First-principles data

With DFT (PBE), we obtain for MoCr3O8 (Cmmm) (at 3 GPa) a magnetic moment per atom of 0.67 μB per atom.
Calculations on Mo2C (Fd-3m, no. 227) (at the lattice parameters of Ti2C) with RPBE yield an average DOS within approximately ±0.4 eV of the Fermi level of 0.617 states/eV per atom.
Calculations on hexagonal CuSe (at a pressure of 10 GPa) with DFT (PBE) yield a cell volume per atom of 18.6 A^3/atom. Experimentally, CuSe (P63/mmc) at ambient pressure has a volume of 19.31 Å³/atom (diffraction).
Calculations on SnSSe (C2, no. 5) (C2 atomic arrangement) with HSE06 hybrid DFT yield a calculated energy band gap of 2.46 eV. In the lab, SnSSe (alloy, P-3m1) shows a band gap of 1.59 eV (nanostructure, diffuse reflectance).
With rSCAN, we obtain for cubic perovskite YAlO3 a calculated energy band gap of 3.42 eV.
With PBE0@PBE, we obtain for SnGe3O8 (P3m1, no. 156) (at the lattice parameters of SnSi3O8) a calculated energy band gap of 5.87 eV.
With PBE+D3, we obtain for Bi5SbSe4Te5 (Cm, no. 8) (remark: doubtful: it includes the strain energy of another functional's geometry) an enthalpy of formation of -0.29 eV atom⁻¹.
With optB88-vdW, we obtain for La2Cl3I3 (Amm2, no. 38) an incompressibility of 27 GPa.